DFT results

Crystal, Space group, Case, Theory, Volume [Å³ per atom], measured
Bi24 Sb7 Se48 Tc1, "Cm, monoclinic", -, r2SCAN+rVV10, 29.1, -
In31VTe16S32, Cm, -, r2SCAN+rVV10, 30.8, -
CuCdAlTe3, C2221, -, DFT-HSE06, 30.0, -
C2 Fe1 Mg1 O6, "R3̄, rhombohedral", -, r2SCAN+U, 9.5, -
HgInAlO4, Imma, -, DFT-r2SCAN, 12.3, -
Si4 Y5, "P4₁2₁2, tetragonal", -, DFT-r2SCAN, 23.4, -
U4Os7Si6, Im-3m, no spin, DFT-r2SCAN, 16.0, -
Dy2FeN3, Immm, -, DFT-r2SCAN, 12.6, -
β-sodium aluminate, -, -, r2SCAN+rVV10, 12.2, -
Ag1 Ga1 Mg2 Se4, "I4̄2m, tetragonal", -, r2SCAN+rVV10, 25.2, -
Al7 La24 Mo1 O48, "Cm, monoclinic", -, DFT-HSE06, 15.6, -
Cd1 Ir3 La6, "P2₁/m, monoclinic", -, r2SCAN+rVV10, 30.4, -
BaSm2O4, Pnma, -, DFT-r2SCAN, 16.6, -
Ba(SCN)2, C2/c, -, DFT-HSE06, 22.5, volume = 21.29 Å³/atom (diffraction)
MnZr(BO3)2, R-3, -, r2SCAN+U, 10.4, -
Fe12 Mn17, "I4̄3m, cubic", -, DFT-r2SCAN, 13.1, -
CePtBi, F-43m, -, DFT-r2SCAN, 27.0, -
CuCrO4, Cmcm, -, r2SCAN+U+rVV10, 11.5, -
Ga2SiTe, I-42d, -, optB86b-vdW, 26.2, -
Ba2 Cu2 Hf1 S5, "C2/m, monoclinic", -, r2SCAN+rVV10, 21.8, -
S4 Sc5 Se1, "R3̄m, rhombohedral", -, DFT-PBEsol, 17.6, -
Fe4 Si7 Zr4, "I4/mmm, tetragonal", -, DFT-r2SCAN, 14.3, volume = 14.46 Å³/atom (diffraction)
KHg2-type SrAl₂, -, -, DFT-r2SCAN, 25.1, -
Ag16 In1 Se32 Y15, "P1, triclinic", -, DFT-HSE06, 25.0, -
Ga1 Ni2 Ta1, "Fm3̄m, cubic", -, r2SCAN+rVV10, 12.9, volume = 13.05 Å³/atom (diffraction)
Ba3Sn2, R-3, -, DFT-r2SCAN, 45.4, -
CaAgGe, C2/m, -, DFT-r2SCAN, 21.7, -
C3 Cr2 V2, "C2/m, monoclinic", -, DFT-PBEsol, 9.5, -
Hg4 S1 Se3, "Pmn2₁, orthorhombic", -, r2SCAN+rVV10, 28.1, -
Al1 Ni1 Ta1, "F4̄3m, cubic", -, DFT-r2SCAN, 15.7, -
Er1 In1 Te2, "R3̄m, rhombohedral", -, DFT-r2SCAN, 33.5, -
BaCa7Zr12O32, Cm, -, DFT-r2SCAN, 14.6, -